Computed values

GaAl3P3Bi (R3m) by HSE06 → average electron effective mass 0.24 mₑ
MgHg2ZnTe4 (P-4m2) by HSE06 → ρ 6.247 g/cm^3, mean distance to the closest neighbouring atom 2.763 Å, lattice parameter a 4.550 Å, length of lattice vector c 12.86 Å, average Mg-site bond length (4 nearest neighbors) 2.788 Å
Ti2Cu3 (P4/nmm), +1.2% biaxial strain in the (001) plane by PBEsol → volume per atom 13.5 Å³/atom; vs experimental value: unstrained Ti2Cu3 (P4/nmm): volume 13.67 Å³/atom (diffraction)
TiTaCoSi2 (I-4m2) by SevenNet-0 (machine-learned potential) → ΔEf -0.39 eV/atom